Simulation summary

| Formula | Space group | Method | Heat of formation [eV/atom] | measured |
|---|---|---|---|---|
| CeCa<sub>2</sub>O<sub>4</sub> | Pbam, #55 | r2SCAN | -3.4 | - |
| Sn<sub>2</sub>CuRh<sub>3</sub> | C2/m, #12 | r2SCAN | -0.4 | - |
| Hg<sub>3</sub>Na<sub>2</sub>S<sub>4</sub> | Pbca, #61 | r2SCAN | -0.6 | - |
| Au<sub>5</sub>Ba<sub>4</sub>Rb | Cmcm, #63 | PBE | -0.7 | - |
| ThOTe | P4/nmm, #129 | r2SCAN | -2.9 | - |
| Er<sub>4</sub>Cu(C<sub>2</sub>O<sub>4</sub>)<sub>2</sub>(HPO<sub>3</sub>)<sub>4</sub>(OH)·7H<sub>2</sub>O | P1, #1 | r2SCANh | -1.8 | - |
| CsSiBr3 | P21/m | r2SCAN+rVV10 | -1.1 | - |
| ordered Cd<sub>1.5</sub>Zn<sub>1.5</sub>B<sub>2</sub>O<sub>6</sub> | R3, #146 | r2SCAN | -2.0 | - |
| LaBN<sub>2</sub> | Cmc2<sub>1</sub>, #36 | r2SCAN+rVV10 | -1.6 | - |
| Rb2TeF6 | Fm-3m | r2SCAN+rVV10 | -2.6 | - |
| Al<sub>3</sub>Cu<sub>2</sub> | P-3m1, #164 | r2SCAN | -0.2 | - |
| YLa | P4/nmm, #129 | PBE | 0.0 | - |
| BiKCs<sub>2</sub>F<sub>6</sub> | R-3, #148 | r2SCAN | -2.9 | - |
| La<sub>2</sub>O<sub>2</sub>Se | P-3m1, #164 | r2SCAN+rVV10 | -3.4 | - |
| SnRh<sub>3</sub>Si<sub>2</sub> | Cmcm, #63 | r2SCAN | -0.7 | - |
| cubic Laves phase PbAu<sub>2</sub> | - | r2SCAN | -0.1 | formation enthalpy = -9.3 kJ/mol, or -0.03213 eV/atom (298 K, drop solution calorimetry in liquid lead) |
| pyrite-type PdAs<sub>2</sub> | - | r2SCAN | -0.3 | - |
| PbBrF | P4/nmm, #129 | r2SCAN+rVV10 | -1.9 | - |
| Lu2W3O12 | R-3c | r2SCAN | -2.8 | - |
| NiErSb | P4/nmm, #129 | r2SCAN | -0.9 | - |
| Cd<sub>2</sub>Sb<sub>2</sub>O<sub>7</sub> | Fd-3m, #227 | r2SCAN | -1.5 | - |
| Ag2WS4 | I-42m | r2SCAN+rVV10 | -0.3 | - |
| InPS<sub>4</sub> | I-4, #82 | r2SCAN+rVV10 | -0.5 | - |
| Al<sub>2</sub>TlAsS<sub>2</sub> | P-4m2, #115 | r2SCAN+rVV10 | -0.8 | - |